Simulation summary

crystal, symmetry, system, method, remark, result, experimental value
AlAsSe3, "C2/m, #12", "Te_Se center (next to 2 Al and 1 As), 1 in 18", mTASK, -, calculated largest spacing between adjacent energy levels near the Fermi level 1.580 eV; calculated occupied-unoccupied gap 1.580 eV, -
AlGa5P5Sb, "Pmm2, #25", -, OFR2, -, calculated largest spacing between adjacent energy levels near the Fermi level 0.919 eV; calculated occupied-unoccupied gap 0.919 eV, -
Zn5MgS5Se, "R3m, #160", -, DSH, -, calculated largest spacing between adjacent energy levels near the Fermi level 3.393 eV; calculated occupied-unoccupied gap 3.393 eV, -
In6N5As, Cm, "neutral As-on-N antisite (site 2 of 3), 36-atom cell", M06-2X, doubtful, calculated largest spacing between adjacent energy levels near the Fermi level 2.111 eV; calculated occupied-unoccupied gap 2.111 eV, -
stannite copper cadmium tin sulfide, "I-42m, #121", "Te_Cd center, 1 in 4", HSE06, -, calculated largest spacing between adjacent energy levels near the Fermi level 0.936 eV; calculated occupied-unoccupied gap 0.936 eV, "undoped Cu2CdSnS4 (tetragonal, I-42m): band gap 1.38 eV"
SnGe7SeTe7, P1, "neutral Se-on-Te antisite (site 6 of 7), 32-atom cell", HSE06, -, calculated largest spacing between adjacent energy levels near the Fermi level 0.240 eV; calculated occupied-unoccupied gap 0.240 eV, -
lead hafnate, "P-1, #2", -, PBEsol, doubtful: it relaxed to a cell whose proportions differ from the given one's by over 8%, calculated largest spacing between adjacent energy levels near the Fermi level 2.131 eV; calculated occupied-unoccupied gap 2.131 eV, "PbHfO3 (perovskite, Pbam): band gap 3.4 eV (optical measurement)"
Cd6Zn2S2AsSe5, Pm, close pair, HSE06, "doubtful: the cells may be in different spin or electronic states, so their differences needn't come from the stated change", calculated largest spacing between adjacent energy levels near the Fermi level 0.416 eV, -
wurtzstannite copper zinc silicon selenide, -, "Ni_Cu center, 1 in 8", HSE06, -, calculated largest spacing between adjacent energy levels near the Fermi level 1.607 eV; calculated occupied-unoccupied gap 1.607 eV; net spin magnetic moment per cell 1 Bohr magnetons; maximum local spin moment 0.954 Bohr magnetons, "undoped Cu2ZnSiSe4 (wurtz-stannite, Pmn21): band gap 2.15 eV (indirect, E perpendicular to c, extrapolated to 0 K)"
Mo2Se3Te, R3m, -, M06-2X, -, calculated largest spacing between adjacent energy levels near the Fermi level 3.153 eV; calculated occupied-unoccupied gap 3.153 eV, "Mo2Se3Te (alloy, P63/mmc): optical gap 1.42 eV (1 layer, photoluminescence peak)"
PbThRb2S4, "P2/m, #10", "neutral V_Th center, 32-atom cell", DD-r2SCANH, doubtful, calculated largest spacing between adjacent energy levels near the Fermi level 1.998 eV, -
NaLa2FeO6, R-3, "Co substituting for Fe, 1 in 4", vdW-DF-cx, -, calculated largest spacing between adjacent energy levels near the Fermi level 0.558 eV; calculated occupied-unoccupied gap 0.000 eV, -